Computed values

With vdW-DF3-opt2, we obtain for Heusler Co2TiSn (Fm-3m) a volume of 14 Å³/atom. In the lab, it shows a volume of 13.91 Å³/atom (diffraction).
Calculations on rutile zinc(II) fluoride (#136) with DFT-r2SCAN yield a lattice constant a of 4.705 Å and a lattice constant c of 3.128 Å. As measured, it has a = 4.711, c = 3.132 Å (rutile).
Calculations on kagome iron monogermanide with PET-OMATPES (a learned potential that was trained on r2SCAN), at its own relaxed structure and not DFT's yield a volume of 15 Å³/atom. Experimentally, FeGe (P213) has a volume of 12.89 Å³/atom (diffraction).
With DFT (LDA), we obtain for NaCl-type ytterbium(II) sulfide a TO phonon at Γ of 254 cm⁻¹. Experiment gives it a zone-centre TO phonon of 203 cm⁻¹ (77 K, IR).
With r2SCAN+rVV10, we obtain for B1 barium monotelluride a volume of 43 Å³/atom. Measurements on BaTe (Fm-3m) find a volume of 42.62 Å³/atom (diffraction).
With r2SCAN, corrected for spin-orbit coupling, we obtain for hexagonal bismuth tellurium chloride (#186) a calculated least direct gap of 0.80 eV. Experiment gives it a band gap of 0.7 eV (polar hexagonal layered, optical spectroscopy).
With DFT-HSE06, we obtain for monoclinic lanthanum calcium oxoborate (#8) a calculated least direct gap of 6.01 eV.
With DFT-r2SCAN, we obtain for rhombohedral thallium arsenic selenide (#160) an elastic constant C66 of 4.8 GPa.
Calculations on carobbiite (potassium fluoride) with RPBE yield a calculated least direct gap of 5.84 eV. Measurements on it find an optical gap of 9.8 eV (lowest absorption peak).
Calculations on orthorhombic samarium monoaluminate with r2SCAN+D4 yield a lattice constant a of 5.276 Å, a lattice constant b of 7.451 Å and a lattice constant c of 5.274 Å. When SmAlO3 (Pnma) is measured, a = 5.29, b = 7.474, c = 5.291 Å (diffraction, on the paper's own axes).
Calculations on fluorite cadmium difluoride with B3LYP yield a calculated band gap of 5.2 eV. As measured, it has a band gap of 7.8 eV (an indirect gap, at an unstated temperature).
Calculations on chalcopyrite-type zinc tin diphosphide with DFT-r2SCAN yield a lattice constant a of 5.651 Å and a lattice constant c of 11.324 Å. Experiment gives it a = 5.65, c = 11.3 Å.